{"formula": "boron phosphide", "sg": "Fmm2, no. 42", "xc": "HSE06", "calculated Eg^dir [eV]": 1.327, "measured": "BP (F-43m): smallest direct gap 4.25 eV (film, photo- and electroreflectance)"}
{"formula": "scandium oxide", "sg": "R3m, no. 160", "case": "+2.4% uniaxial strain along [11-20]", "xc": "GW (G₀W₀@PBE)", "calculated Eg^dir [eV]": 5.416, "measured": "unstrained Sc2O3 (Ia-3): band gap 5.7 eV"}
{"formula": "K2TaSbO6", "sg": "Fm-3m, no. 225", "case": "at 9 GPa", "xc": "HSE06@PBE", "calculated Eg^dir [eV]": 4.765}
{"formula": "Al3B5N8", "sg": "Cm, no. 8", "case": "+1% uniaxial strain along [100]", "xc": "HSE06@PBE", "calculated Eg^dir [eV]": 4.705}
{"formula": "scandium aluminate", "sg": "R3c, no. 161", "case": "-1% uniaxial strain along [1-100]", "xc": "r2SCAN", "calculated Eg^dir [eV]": 5.393}
{"formula": "MoSTe", "case": "free-standing 2D crystal, -1% biaxial strain in its plane", "xc": "HSE06@PBE", "calculated Eg^dir [eV]": 2.087}
{"formula": "wurtzite GaN", "sg": "P63mc", "xc": "B3LYP", "calculated Eg^dir [eV]": 3.371, "measured": "band gap 3.42 eV (direct)"}
{"formula": "t-hafnium oxide", "xc": "GW (G₀W₀@PBE)", "calculated Eg^dir [eV]": 6.245, "measured": "HfO2 (phase not stated): smallest direct gap 5.9 eV"}
{"formula": "germanium dioxide", "sg": "I4_1/amd, no. 141", "xc": "GW (G₀W₀@PBEsol)", "calculated Eg^dir [eV]": 4.600, "measured": "GeO2 (rutile, P42/mnm): band gap 4.6 eV (single crystal, spectroscopic ellipsometry)"}
{"formula": "SnSiC2", "sg": "P-4m2, no. 115", "xc": "vdW-DF-cx", "calculated Eg^dir [eV]": 2.026}
{"formula": "α-sodium hydroxide", "sg": "Cmcm, no. 63", "case": "started as P21/m", "xc": "PBEsol+D3", "remark": "doubtful: it relaxed to a cell whose proportions differ from the given one's by over 8%", "calculated Eg^dir [eV]": 3.176}
{"formula": "chalcopyrite zinc silicon arsenide", "sg": "I-42d, no. 122", "xc": "PBEsol", "calculated Eg^dir [eV]": 1.031, "measured": "smallest direct gap 2.13 eV (chalcopyrite, 298 K)"}
{"formula": "NaCl-type calcium selenide", "xc": "r2SCAN", "calculated Eg^dir [eV]": 3.461, "measured": "smallest direct gap 4.9 eV"}
{"formula": "In2AlGaO6", "sg": "R3, no. 146", "case": "-2% biaxial strain in the (0001) plane", "xc": "HSE06@PBE", "calculated Eg^dir [eV]": 3.690}
{"formula": "MgZn5O6", "sg": "P3m1, no. 156", "case": "+2% biaxial strain in the (0001) plane", "xc": "PBE0@PBE", "calculated Eg^dir [eV]": 3.409}
{"formula": "orthorhombic tridymite (silica)", "sg": "C222_1, no. 20", "xc": "LDA", "calculated Eg^dir [eV]": 7.182, "measured": "SiO2 (P42/mnm): optical gap 8.75 eV (single crystal, 290 K, optical absorption threshold)"}